KAu4In6 (P-6m2): theory against experiment

### Lattice constant a
| source | value | notes |
|---|---|---|
| DFT (r2SCAN) | 8.212 Å | calculated |
| lab | 8.058 Å | 293 K, X-ray diffraction |

### Volume
| source | value | notes |
|---|---|---|
| PET-OMAD-S (machine-learned potential) | 22.76 Å³/atom | calculated |
| LAK | 25.39 Å³/atom | calculated |
| DFT (r2SCAN) | 23.3 Å³/atom | calculated |
| DFT-LDA | 22.07 Å³/atom | calculated |
| DFT (PBEsol) | 22.75 Å³/atom | calculated |
| lab | 22.70 Å³/atom | 293 K, diffraction |

### Lattice constant c
| source | value | notes |
|---|---|---|
| DFT (r2SCAN) | 4.389 Å | calculated |
| lab | 4.441 Å | 293 K, X-ray diffraction |